{"compound": "TaYN3", "space_group": "P21/c, no. 14", "method": "r2SCAN meta-GGA", "calculated band gap [eV]": 1.5}
{"compound": "Mg4Sc2C", "space_group": "R-3m, no. 166", "method": "r2SCAN meta-GGA", "energy of formation [eV per atom]": -0.2}
{"compound": "Al2CoFe4", "space_group": "R-3m, no. 166", "method": "r2SCAN meta-GGA", "density [g/cm³]": 6.67, "energy above competing phases [meV/atom]": 72, "cohesive energy [eV/atom]": 4.56, "states at Fermi level [per eV per atom]": 0.71}
{"compound": "MoV3O6", "space_group": "R3, no. 146", "method": "HSE06 hybrid DFT", "calculated least direct gap [eV]": 1.81, "calculated band gap with spin-orbit coupling [eV]": 1.53}
{"compound": "CdRb6O4", "space_group": "P63mc, no. 186", "system": "point defect N_O", "method": "r2SCAN+rVV10, against HSE06's band edges", "defect's deepest level, from the nearer band edge [eV]": 0.84, "defect's donor level, below the conduction-band bottom [eV]": 1.95, "dopant acceptor level above the valence-band top [eV]": 2.40}
{"compound": "famatinite-type In3GaAs4", "space_group": "I-42m", "method": "HSE06 hybrid DFT", "calculated least direct gap [eV]": 0.61, "experiment": "In3GaAs4 (alloy, F-43m): band gap 0.57 eV (13 K, photoluminescence)"}
{"compound": "InNi4Sc", "space_group": "F-43m, no. 216", "system": "(100) surface plane", "method": "the study of adsorption in HSE06 (starting from r2SCAN's structures)", "adsorption energy of H by HSE06 [eV]": -0.728, "adsorption energy of CO by HSE06 [eV]": -1.90, "adsorption energy of H less that of CO by HSE06 [eV]": 1.17}
{"compound": "chalcopyrite CaGeN2", "system": "(110) surface plane", "method": "r2SCAN+rVV10", "semilocal electron affinity [eV]": 1.04, "semilocal ionisation energy [eV]": 4.56}
{"compound": "alpha-Bi2O3", "space_group": "P21/c", "system": "(010) surface", "method": "r2SCAN+rVV10", "ionization potential [eV]": 5.2}
{"compound": "ZrHf4N4", "space_group": "I4/m, no. 87", "system": "(001) surface plane", "method": "r2SCAN meta-GGA", "adsorption energy of whole H2O in r2SCAN [eV]": -0.82}
{"compound": "KCuZnTe2", "space_group": "I-4m2", "system": "(001) surface", "method": "r2SCAN+rVV10", "ionization potential [eV]": 2.0}
{"compound": "Ti2WSi2", "space_group": "P4/mbm", "system": "(201) surface", "method": "r2SCAN meta-GGA", "surface energy [J/m²]": 2.4}